First-principles data

LaAuZnAl2 (I-4m2) was studied in hybrid DFT (HSE06), where its lowest ω_opt(Γ) (< 0 if imaginary) equals 54.42 1/cm.
Se2V3 (I4/mmm, #139) was studied in HSE06+D3(BJ), where its electronic density of states near the Fermi level (within about 0.2 eV) equals 0.378 states/eV per atom, its Hill-averaged shear modulus G_H equals 69.54 GPa, its modulus of elasticity (Hill average) equals 171.5 GPa, its elastic tensor component C11 equals 353.9 GPa, its elastic tensor component C12 equals 83.54 GPa and its elastic tensor component C13 equals 29.53 GPa.
Within optB88-vdW, NbPt2 (Immm, #71) is found to have a lowest ω_opt(Γ) (< 0 if imaginary) of 99.66 1/cm.
B19 IrW (Pmma, #51) (+0.75% (100) biaxial strain) was studied in hybrid DFT (HSE06), where its cell volume per atom equals 14.9 A^3/atom. Experiment gives unstrained IrW (Pmma) a volume of 14.78 Å³/atom (diffraction).